At the r2SCAN level, HfTa2Co2CuInSn2 (space group Imm2) shows a bulk modulus B of 153 GPa.

At the r²SCAN+rVV10 level, Ta₂Al₃Gd₄TlO₁₆ (space group Pc) shows a bulk modulus B of 115 GPa.

At the r2SCAN level, Pd₂HfLi (space group I4/mmm) shows a bulk modulus B of 132 GPa.

According to r²SCAN+rVV10, K₄Ge₂Te (space group Fd3̄m) has a bulk modulus B of 12 GPa.

According to r²SCAN+rVV10, Mg2SnSiP4 (space group I-4) has a bulk modulus B of 72 GPa.

According to r²SCAN+rVV10, Al₄CoCs₂Si₂ (space group I4/mmm) has a bulk modulus B of 32 GPa.

At the r2SCAN level, KTi3N4 (space group P63/mmc) shows a bulk modulus B of 182 GPa.

At the r²SCAN+rVV10 level, SnCd₁₄Te₁₆ (space group I4̄2m) shows a bulk modulus B of 26 GPa.

According to PBEsol, AgBa (space group Cmcm) has a bulk modulus B of 25 GPa.

At the r2SCAN level, ZnYCaSbTe₂ (space group R3̄m) shows a bulk modulus B of 26 GPa.

According to r2SCAN, MgSi5P2 (space group P-4m2) has a bulk modulus B of 87 GPa.

At the r²SCAN+D3 level, KH₂N₃O₉ (space group P1) shows a bulk modulus B of 16 GPa.

According to r2SCAN, Al₇Ga₃Co₂Zr₂ (space group Cmm2) has a bulk modulus B of 121 GPa.

According to PBEsol, GaHf₂C (space group P6₃/mmc) has a bulk modulus B of 150 GPa.

At the r2SCAN level, ordered Sn₀.₅Ge₀.₅O₂ (space group P2₁/c) shows a bulk modulus B of 222 GPa.

According to r2SCAN, K2Zn13S14 (space group P-4m2) has a bulk modulus B of 63 GPa.

At the r²SCAN+rVV10 level, Cd4Se3S (space group Pmn21) shows a bulk modulus B of 56 GPa.

At the r²SCAN+rVV10 level, B₂SO₆ (space group I4̄2m) shows a bulk modulus B of 51 GPa.

According to r2SCAN, Pr3Sm2Ge3 (space group P4/m) has a bulk modulus B of 57 GPa.

At the r2SCAN level, chromium monoboride (CrB) (space group Pnma) shows a bulk modulus B of 203 GPa. Measurements on CrB (Cmcm) find a bulk modulus of 269 GPa (powder, X-ray diffraction under hydrostatic compression).

At the r²SCAN+rVV10 level, As9S7 (space group P1) shows a bulk modulus B of 12 GPa.

At the r²SCAN+U+rVV10 level, Cu₁₃O₇ (space group P1̄) shows a bulk modulus B of 100 GPa.

According to r2SCAN, Zn₂(C₂H₈N₂)(HPO₃)₂ (space group P2₁/c) has a bulk modulus B of 36 GPa.

At the r2SCAN level, gadolinium orthoborate (GdBO₃) (space group R3̄c) shows a bulk modulus B of 142 GPa. Experimentally, GdBO3 (monoclinic pseudo-vaterite, C2/c) has a bulk modulus of 170 GPa (nanostructure, 300 K, synchrotron powder XRD in diamond anvil cell).